{"formula": "RuAs (ruthenium arsenide)", "sg": "P63/mmc, no. 194", "case": "(10-11) face", "xc": "r2SCAN", "work function [eV]": 4.80}
{"formula": "GeO6TeZn", "sg": "P42nm, no. 102", "case": "temperature: 300", "xc": "HSE06", "lattice thermal conductivity along c at 300 K by the Boltzmann equation in HSE06 [W/(m K)]": 15.89}
{"formula": "Ba2P6Pr7", "sg": "R-3m, no. 166", "xc": "r2SCAN+rVV10", "highest vibration at Γ, without the longitudinal shift [cm⁻¹]": 294, "lowest optical vibration [cm⁻¹]": 19, "frequency of Ba in step with its own copies [cm⁻¹]": 37}
{"formula": "PdO2 (palladium dioxide)", "sg": "Pnnm, no. 58", "xc": "a thermal average over PBEsol's bands (fitted to HSE06's, with spin-orbit coupling)", "holes' conductivity mass on HSE06's bands [mₑ]": 1.616}
{"formula": "PtSe6Zr2", "sg": "P-31m, no. 162", "xc": "r2SCAN+rVV10, without spin-orbit coupling, averaged at 300 K, over all directions", "mean hole mass [mₑ]": 0.69}
{"formula": "LiNbO2 (lithium niobite)", "sg": "R3m, no. 160", "xc": "HSE06", "calculated band gap [eV]": 2.45}
{"formula": "bixbyite-type titanium(III) oxide", "xc": "r2SCAN+U", "calculated Kane energy of the transition across the least direct gap [eV]": 0.00, "calculated height of the onset of absorption above the band gap [eV]": 0.20, "birefringence at 589 nm": 0.000, "refractive index at 589 nm": 2.14}
{"formula": "(101)-oriented Al4NiZn surface", "sg": "P4/mcc, no. 124", "case": "no spin", "xc": "r2SCAN", "work function [eV]": 4.51}
{"formula": "Al9BaCo2", "sg": "P6/mmm, no. 191", "expt.": "resistivity = 16 μΩ cm (hexagonal BaFe2Al9 type, single crystal, along c, 300 K, four-probe resistance)", "xc": "r2SCAN", "phonon-limited resistivity at 300 K [μΩ cm]": 14.5}
{"formula": "GeIrSe", "sg": "Pbca", "xc": "r2SCAN+rVV10", "shear modulus [GPa]": 94, "Young's modulus [GPa]": 235}
{"formula": "AgCdSbSe4", "sg": "I-4, no. 82", "xc": "TASK", "calculated excess of the least direct gap over the band gap in TASK [eV]": 0.00}
{"formula": "HfAs2S2", "sg": "R-3m", "xc": "r2SCAN+rVV10", "remark": "without scattering by electrons", "lattice thermal conductivity along a at 300 K by the Boltzmann equation in r2SCAN [W/(m K)]": 25.02, "lattice thermal conductivity along b at 300 K by the Boltzmann equation in r2SCAN [W/(m K)]": 25.02, "lattice thermal conductivity along c at 300 K by the Boltzmann equation in r2SCAN [W/(m K)]": 0.62, "mean lattice thermal conductivity with one isotope of each element at 300 K by the Boltzmann equation in r2SCAN [W/(m K)]": 16.94, "lattice thermal conductivity in r2SCAN with dispersion forces at 300 K in the best direction [W/(m K)]": 25.0}
{"formula": "(112)-oriented Fe3GaMn surface", "sg": "P21/m, no. 11", "xc": "r2SCAN", "work function [eV]": 4.49}
{"formula": "GeBr2", "sg": "R-3m", "case": "gap: G0W0, wavelength: 248, period: 100, width: 30, height: 150", "xc": "r2SCAN+D4 with the gap of G0W0@r2SCAN, with independent particles", "film's refractive index n at 248 nm": 3.67, "film's extinction coefficient k at 248 nm": 1.03}
{"formula": "(0001)-oriented Al7C2Ti3 surface", "sg": "P-3m1, no. 164", "xc": "r2SCAN", "surface energy [J/m²]": 0.96}
{"formula": "CuNi6O12", "sg": "C2/m, no. 12", "case": "double counting: following, bands: r2scan, kelvin: 600", "xc": "r2SCAN+DMFT at 600 K, paramagnetic, with an assumed rate for phonons", "resistivity at 600 K by DMFT [μΩ cm]": 337}
{"formula": "CuMg5O6", "sg": "C2/m, no. 12", "xc": "r2SCAN+U", "magnetic moment [μB per atom]": 0.00}
{"formula": "La3S7TiZn", "sg": "P63, no. 173", "xc": "r2SCAN", "density [g/cm³]": 4.47, "energy above competing phases [meV/atom]": 38, "cohesive energy [eV/atom]": 5.26}
{"formula": "Ba3P2S8 (barium orthothiophosphate)", "sg": "P21/c, no. 14", "xc": "r2SCAN+rVV10", "bulk modulus [GPa]": 36}
{"formula": "Cu3S2Tl", "sg": "P-3m1, no. 164", "xc": "r2SCAN", "density [g/cm³]": 5.49, "energy above competing phases [meV/atom]": 18, "cohesive energy [eV/atom]": 3.56}
{"formula": "CoOsRe3", "sg": "Pmma, no. 51", "xc": "r2SCAN", "density [g/cm³]": 19.58, "cohesive energy [eV/atom]": 7.12, "states at Fermi level [per eV per atom]": 0.647}
{"formula": "(110)-oriented BiIn4Te3 surface", "sg": "Pm-3m, no. 221", "xc": "r2SCAN+rVV10", "work function [eV]": 4.44}
{"formula": "S4Sn5Te", "sg": "Cmc21, no. 36", "case": "temperature: 600, bands: hse06, carriers: holes, doping: 19", "xc": "phonons at Γ and the response to a field (r2SCAN+rVV10)", "static permittivity, as AMSET was given it": 28.9, "polar phonon's effective energy [meV]": 27}
{"formula": "Er2SiO4Se", "sg": "Pbcm", "xc": "r2SCAN", "shear modulus [GPa]": 71, "Young's modulus [GPa]": 180}
{"formula": "BeH2 (beryllium hydride)", "sg": "P41212, no. 92", "case": "(102) face", "xc": "r2SCAN", "surface energy [J/m²]": 0.59}
{"formula": "Al2CuNi", "sg": "Fm-3m, no. 225", "xc": "r2SCAN", "resistivity at 300 K of a square wire 8 nm wide in r2SCAN [μΩ cm]": 15.5}
{"formula": "CdO3Zn2", "sg": "Cc, no. 9", "xc": "phonons at Γ and the response to a field (r2SCAN)", "static permittivity, as AMSET was given it": 10.8, "polar phonon's effective energy [meV]": 62}
{"formula": "S5SeZr3", "sg": "Pmn21, no. 31", "xc": "r2SCAN", "electronic permittivity": 9.12}
{"formula": "GaNaTe3", "sg": "Pnma, no. 62", "xc": "r2SCAN+rVV10", "density [g/cm³]": 4.88, "energy above competing phases [meV/atom]": 14, "cohesive energy [eV/atom]": 2.90}
{"formula": "IrV3O9", "sg": "C2/c", "xc": "r2SCAN+U+rVV10", "volume [Å³ per atom]": 15.0}
{"formula": "CIn2S2Ta2", "sg": "R-3m, no. 166", "xc": "vdW-DF3-opt2", "volume [Å³ per atom]": 19.1}
{"formula": "W2Be2C3", "sg": "P63/mmc", "xc": "r2SCAN", "width of the hyperbolic range of photon energy [eV]": 0.00, "chroma C*": 1, "lightness L*": 70, "redness a*": 1, "yellowness b*": -1, "share of sunlight that a flat surface absorbs [%]": 60}